First-principles data

Measurements on N2Si (Pa-3) find a bulk modulus of 354 GPa. At the r2SCAN meta-GGA level, pyrite-type N2Si shows a B0 of 351 GPa.
At the DFT (PBEsol) level, CoSi3Ta8 (space group P422) shows a B0 of 229 GPa.
At the r2SCAN meta-GGA level, Ga3BAs4 (space group I-42m) shows a B0 of 85 GPa.
According to r2SCAN meta-GGA, In3SnTe4Zr4 (space group Pmmm) has a B0 of 87 GPa.
At the r2SCAN meta-GGA level, CoFeMn2Ni2 (space group P4mm) shows a B0 of 158 GPa.
According to r2SCAN meta-GGA, BBe5LiO8Zn (space group P-42m) has a B0 of 206 GPa.
At the r2SCAN+rVV10 level, B10C6Sc5Ti6 (space group P3m1) shows a B0 of 224 GPa.
At the r2SCAN meta-GGA level, Ga2O7Ti2 (space group I4/m) shows a B0 of 172 GPa.